| formula | space group | case | experiment | theory | remark | volume [Å³/atom] |
|---|---|---|---|---|---|---|
| CdSn$_{2}$O$_{5}$ | Cmcm | -1.5% biaxial strain in the (001) plane | - | PET-OMat-S (machine-learned potential) | - | 14 |
| Ru3AuAlB7 | Pm | -2% biaxial strain in the (001) plane | - | GGA-PBEsol | - | 10 |
| AlBNAs | P$\bar{6}$m2 | - | - | PBE+D3 | - | 16 |
| KLiO | F-43m | - | - | GGA-PBE | - | 17 |
| PdCoSi$_{2}$ | P2$_{1}$/m | - | - | GGA-PBE | - | 13 |
| HfS2 | P63mc | - | - | optB88-vdW | - | 22 |
| antifluorite Mg$_{2}$Sn | - | - | volume 25.80 Å³/atom (diffraction) | MACE-MPA-0 (machine-learned potential) | - | 26 |
| δ-TiN | - | -1.5% biaxial strain in the (001) plane | unstrained TiN (Fm-3m): volume 9.49 Å³/atom (diffraction) | GGA-PBE | - | 9 |
| CuBiOTe | P4/nmm | - | - | PET-OMAD-S (machine-learned potential) | - | 19 |
| InSc2N3 | Immm | at 6 GPa | - | GGA-PBE | - | 12 |
| TaNbAsP | Imm2 | at 5 GPa | - | GGA-PBE | - | 16 |
| Pb$_{2}$NbZrO$_{6}$ | P4/mmm | - | - | GGA-PBE | - | 14 |
| Co4NiSi10 | R-3m | +2.4% biaxial strain in the (10-10) plane | - | PET-OMAD-S (machine-learned potential) | - | 13 |
| Ba$_{2}$SrTi$_{3}$O$_{9}$ | P3m1 | +0.75% biaxial strain in the (001) plane | - | GGA-PBE | doubtful: the cells may differ in a second way, such as a distortion that only some of them made, so their differences needn't come from the stated change | 13 |
| FeCoAs2 | Pmn21 | -1.2% biaxial strain in the (001) plane | - | GGA-PBEsol | - | 13 |
| InAlN2 | Pmn21 | - | - | GGA-PBE | - | 13 |
| ordered Ge$_{0.25}$Si$_{0.75}$O$_{2}$ | P312 | - | - | MACE-MPA-0 (machine-learned potential) | - | 17 |
| Hf$_{5}$SnN$_{6}$ | C2/m | - | - | MACE-MPA-0 (machine-learned potential) | - | 12 |
| TiReS$_{4}$ | P$\bar{6}$m2 | - | - | PBE+D3(BJ) | - | 18 |
| In$_{2}$AlSb$_{3}$ | I$\bar{4}$m2 | - | - | GGA-PBEsol | - | 33 |
| HfSnSi$_{2}$O$_{8}$ | Immm | - | - | MACE-MPA-0 (machine-learned potential) | - | 10 |
| NiSi$_{2}$ | Fm$\bar{3}$m | -3% uniaxial strain along [110] | unstrained NiSi2 (Fm-3m): volume 13.17 Å³/atom (diffraction) | PET-MAD-S 1.6 (machine-learned potential) | - | 13 |
| Al5InGa2Sb2As6 | Pm | -1% uniaxial strain along [010] | - | GGA-PBEsol | - | 25 |
| wurtzite InN | P63mc | - | volume 15.39 Å³/atom (diffraction) | optB88-vdW | - | 16 |